Computed values

[PBE+D3(BJ)] ordered Sb2S2.5Se0.5 (P1, no. 1), titanium incorporated on the antimony sublattice (Ti_Sb) (site 2 of 4), 1 in 12 (remark: doubtful: the moment doesn't fit the electron count, so bands are partly filled on this k-mesh): calculated widest gap near the Fermi level = 0.472 eV, calculated gap between filled and empty levels = 0.000 eV
[DFT (PBEsol)] Zn2CdSSe2 (P3m1, no. 156): lattice constant a = 4.025 Å, lattice constant c = 9.882 Å, density = 5.189 g/cm³, mean distance to the nearest neighbour = 2.408 Å, shortest distance between two atoms = 2.311 Å
[hybrid DFT (HSE06)] ordered BiI0.5Br0.5 (C2/m, no. 12) (remark: doubtful: it includes the strain energy of another functional's geometry): energy of mixing from BiI and BiBr in the C2/m structure = -2.443 meV/atom
[DFT (r2SCAN)] NiNa2F6 (Fm-3m, no. 225): energy of formation = -2.35 eV per atom
[PET-OMat-S (machine-learned potential)] As (Cmce), Zn substituting for As, 1 in 24 (remark: doubtful: it includes the strain energy of another functional's geometry): substitution energy = 0.58 eV
[DFT (PBE)] Sn3WS8 (R-3m, no. 166), indium incorporated on the tin sublattice (In_Sn), 8.33% In: lattice constant a = 7.518 Å, lattice constant c = 17.91 Å, mean distance from the doped site to its 6 nearest neighbours = 2.681 Å, change in volume per atom = 0.599 %
[DFT (r2SCAN)] chalcopyrite GaAgSe2, sulfur incorporated on the selenium sublattice (S_Se), 1 in 20: calculated widest gap near the Fermi level = 0.879 eV, calculated gap between filled and empty levels = 0.879 eV [observed: undoped GaAgSe2 (chalcopyrite, I-42d): band gap = 1.85 eV]
[hybrid DFT (HSE06)] Al2NP (R3m, no. 160), (11-20) face, 6.9 Å film: calculated band gap = 2.20 eV
[DFT (r2SCAN)] Si2GeSn (P3m1), (11-20) surface, 8.2 Å film, hydrogen-capped: surface energy relative to the bulk and H2 molecules = 0.187 J/m²
[DFT (r2SCAN)] NiLaMg2 (Cmcm, no. 63), (001) face, 8.2 Å film: density of states within about 0.2 eV of the Fermi level = 0.631 states/eV per atom
[PET-OMat-S (machine-learned potential)] Ge2BiSbTe5 (Cm): highest zone-centre vibration of the computed cell = 168.3 cm⁻¹
[DFT (PBEsol)] IrRu (P-6m2, no. 187), neutral iridium vacancy (V_Ir), 36-atom cell, Ir-rich: defect formation energy = 2.40 eV
[HSE06@PBE] BiSb3Se3Te3 (Cm, no. 8), freestanding sheet, 1 layer (remark: doubtful): ionization potential = 5.70 eV
[rev-vdW-DF2] WO2Cl2 (Pmc2_1, no. 26), freestanding sheet, 1 layer: electron affinity = 6.24 eV
[DFT (PBEsol)] NbP (I4_1md, no. 109), neutral niobium vacancy (V_Nb), under +1% of biaxial strain in the (001) plane, 36-atom cell: mean outward shift of the defect site's first shell of neighbours = -0.032 Å, largest shift of a host atom = 0.083 Å
[PBE+D3(BJ)] beta-InSe (P63/mmc): volume = 29.2 Å³ per atom
[DFT-LDA] Sc2InN3 (P3m1, no. 156), (11-20) face, 5.2 Å film: surface energy = 1.79 J/m²
[DFT (PBEsol)] HfOs (Pm-3m), (110) surface, 6.8 Å film: work function = 4.65 eV
[r2SCAN+D3(BJ)] Cu2WP2Cl2 (Fmm2), sheet, 1 layer: cleavage energy = 0.36 J/m²
[PBE+D3(BJ)] InGa3S4 (P3m1), neutral Ga vacancy (site 1 of 3), 32-atom cell, from the pure elements: defect formation energy = 2.68 eV
[PET-OMat-S (machine-learned potential)] TaB2 (Cmmm, no. 65): volume = 9.2 Å³ per atom [observed: TaB2 (P6/mmm): volume = 8.81 Å³/atom (diffraction)]
[HSEsol] ordered InTe0.5Se0.5 (Pmn2_1, no. 31): calculated band gap = 0.91 eV
[DFT (PBE)] wurtzite AlP (P6_3mc, no. 186), (11-20) face, 11.7 Å film: ionization potential = 5.77 eV
[DFT (PBEsol)] Ga2Al2GeO8 (C2/m), (001) surface, 7.6 Å film: ionization potential = 6.75 eV
[hybrid DFT (HSE06)] ordered InP0.5As0.5 (P3m1, no. 156): calculated band gap = 0.91 eV
[DFT (PBE)] 3R-WS2 (R3m, no. 160), freestanding sheet, 5 layers (remark: doubtful): electron affinity = 3.89 eV
[DFT (PBE)] NbTa2C3 (C2/m, no. 12): density of states within about 0.4 eV of the Fermi level = 0.314 states/eV per atom
[non-SCC DFTB+LJ (tight binding)] rhombohedral MoS2, freestanding sheet, 5 layers: hole mass (harmonic mean over directions) = 0.574 m_e
[hybrid DFT (HSE06)] Ruddlesden–Popper CdCs2Cl4 (I4/mmm, no. 139), (100) face, 10.8 Å film: electron affinity = 2.39 eV
[r2SCAN+rVV10] TiGeSi (C2/c, no. 15), (001) face, 8.6 Å film: calculated band gap = 0.00 eV
[DFT (PBE)] PdPtSi2 (Pmn2_1, no. 31), (100) face, 7.1 Å film: work function = 4.81 eV
[RPBE] CdTe, (110) slab, about 14 Å thick, with Se for the outermost Te: ionization potential = 5.26 eV